| Compound | Symmetry | Functional | Remark | Highest phonon wavenumber at q = 0 (without LO–TO splitting) [cm⁻¹] | experimental value |
|---|---|---|---|---|---|
| rhombohedral Mg2AsCl | R3m | vdW-DF | without LO-TO splitting | 328 | - |
| cubic indium monotelluride | Fm-3m | PBE+D3(BJ) | without LO-TO splitting | 91 | - |
| trigonal rubidium hexafluorohafnate | P-3m1 | PBE | without LO-TO splitting | 570 | - |
| orthorhombic hafnium silicate | Cmmm | PBE | without LO-TO splitting | 829 | HfSiO4 (I41/amd): highest zone-centre phonon = 1018 cm⁻¹ (Raman spectroscopy) |